First-principles data

Nb<sub>2</sub>SnBaO<sub>8</sub>(100) surface (C2/m), 13.5 Å film by PBEsol -> theoretical lowest direct bandgap 1.845 eV
SnHf<sub>2</sub>Se<sub>6</sub> (C2/m), sheet, 1 layer by r2SCAN+D3(BJ) -> theoretical lowest direct bandgap 1.336 eV
Zn<sub>2</sub>Cd<sub>3</sub>Se<sub>2</sub>Te<sub>3</sub>(100) surface (Imm2), 6.5 Å film by HSE06 -> theoretical lowest direct bandgap 2.075 eV
SnRhTe(100) surface (P2<sub>1</sub>/c), 11.8 Å film by r2SCAN+rVV10 (remark: doubtful: the gap is so narrow that the bands may be crossed or inverted) -> theoretical lowest direct bandgap 0.322 eV
SnKBr<sub>3</sub>(100) surface (Cmcm), 8.6 Å film by HSE06 -> theoretical lowest direct bandgap 2.886 eV
Zn<sub>2</sub>SnRb<sub>2</sub>Te<sub>4</sub>(010) surface (C2/m), 8.9 Å film by vdW-DF3-opt1 -> theoretical lowest direct bandgap 1.097 eV
Sn<sub>2</sub>Pb<sub>3</sub>S<sub>2</sub>Te<sub>3</sub> (Cm) by TASK -> theoretical lowest direct bandgap 0.861 eV
Al<sub>2</sub>GaN<sub>3</sub>, (010) film, about 14 Å thick ({110} on the underlying cubic axes), with B for the outermost Al by HSEsol -> theoretical lowest direct bandgap 3.233 eV
Sc<sub>3</sub>NO<sub>3</sub>(010) surface (P2<sub>1</sub>/m), 4.7 Å film by HSE06 -> theoretical lowest direct bandgap 3.416 eV
CdSbP(100) surface (C2), 8.8 Å film by HISS -> theoretical lowest direct bandgap 1.349 eV
ZrNa<sub>2</sub>TeO<sub>6</sub>(11-20) surface (R-3), 5.5 Å film by sX-LDA -> theoretical lowest direct bandgap 4.050 eV
Pb4CdS5 (I4/m), (100) surface, 9.2 Å film by LDA -> theoretical lowest direct bandgap 1.387 eV
Zn<sub>4</sub>CdS<sub>2</sub>Te<sub>3</sub>(11-20) surface (R3m), 4.2 Å film by LDA -> theoretical lowest direct bandgap 2.282 eV
K2CdSnS4 (C2), (100) surface, 17.7 Å film by HISS -> theoretical lowest direct bandgap 3.381 eV
Al<sub>3</sub>PAs<sub>2</sub> (I-4m2) by LDA -> theoretical lowest direct bandgap 1.718 eV
AgAlSe2 (R-3m) by HSE12 -> theoretical lowest direct bandgap 2.555 eV; vs lab value: AgAlSe2 (I-42d): band gap = 2.5 eV
Al<sub>2</sub>In<sub>3</sub>P<sub>3</sub>Sb<sub>2</sub>(11-20) surface (R3m), 8.4 Å film by HSEsol -> theoretical lowest direct bandgap 1.828 eV
CeTi2O6 (P-31m), (10-11) surface, 13.0 Å film by HSE06 -> theoretical lowest direct bandgap 3.475 eV; vs lab value: bulk CeTi2O6 (C2/m): band gap = 2.7 eV
CdKAs(100) surface (P4/nmm), 4.5 Å film by HSE06 -> theoretical lowest direct bandgap 0.940 eV
Pb<sub>2</sub>HgBr<sub>4</sub>(110) surface (C2/m), 4.2 Å film by HSEsol -> theoretical lowest direct bandgap 3.082 eV
Zn<sub>2</sub>MgS<sub>3</sub>(100) surface (Cmc2<sub>1</sub>), 17.4 Å film by HISS -> theoretical lowest direct bandgap 4.472 eV
CsCaSbBr6 (P312), (11-20) surface, 11.0 Å film by HISS -> theoretical lowest direct bandgap 3.861 eV
CuSe<sub>2</sub>Cl (P2<sub>1</sub>/c), sheet, 1 layer by HISS+SOC -> theoretical lowest direct bandgap 2.307 eV, m<sub>h</sub>* (harmonic average over directions) 0.735 m_0; vs lab value: bulk CuSe2Cl (P21/c): band gap = 1.45 eV
PdCs<sub>2</sub>S<sub>2</sub> (Cmc2<sub>1</sub>) by HSE12+SOC -> theoretical lowest direct bandgap 2.893 eV